Calculated properties

AlB2-type scandium diboride / PET-OMAD-S (machine-learned potential) / mean atomic volume: 10 Å^3/atom [observed: volume 10.08 Å³/atom (diffraction)]